First-principles data

Al2In2PAsSb2 in Amm2 by DFT-r2SCAN => volume 28 Å³ per atom
Rb2Cd2OS2 in P-1 by MACE-MPA-0 (machine-learned potential) => volume 26 Å³ per atom
WHg2TlF6 in Immm by DFT-r2SCAN => volume 22 Å³ per atom
Ta6W in C2/m by DFT-r2SCAN => volume 18 Å³ per atom
LaIn2BiSe4 in P2/m by PET-OMat-S (machine-learned potential) => volume 31 Å³ per atom
TaHf2S4TeSe in Cm by optB88-vdW => volume 23 Å³ per atom
Nb3MoCo2Cu2 in P4mm by DFT-PBEsol => volume 14 Å³ per atom
Ga6Al4P8SbAs in Pm by DFT-PBEsol => volume 21 Å³ per atom
GeSi5C2 in P3m1 by PET-OMAD-S (machine-learned potential) => volume 15 Å³ per atom
LiCeCu2P2 in P-3m1 by MACE-MPA-0 (machine-learned potential) => volume 16 Å³ per atom
Cs2AgIrCl6 in Fm-3m by PET-OMat-S (machine-learned potential) => volume 28 Å³ per atom
iron carbodiimide in P63/mmc by DFT-r2SCAN (remark: not the ground state) => volume 10 Å³ per atom [expt.: volume = 10.87 Å³/atom (293 K, diffraction)]
Ba2TaNbO6 in Fm-3m by r²SCAN+rVV10 => volume 14 Å³ per atom
K2PdHg2Cl8 in C2/m by DFT-r2SCAN => volume 27 Å³ per atom
BaTiP2O8 in P-3 by DFT (LDA) => volume 13 Å³ per atom
Mn2VB4 in P1 by SevenNet-0 (machine-learned potential) => volume 8 Å³ per atom